Q: What does r2SCANh give for Cu2S2SiTe2Zn (No. 5)?
A: The volume per atom is 22 Å³ per atom.

Q: What does r2SCAN+D4 give for WS2 (P-62c)?
A: The volume per atom is 19 Å³ per atom.
In experiments on WS2 (R3m), the volume is 17.74 Å³/atom (diffraction).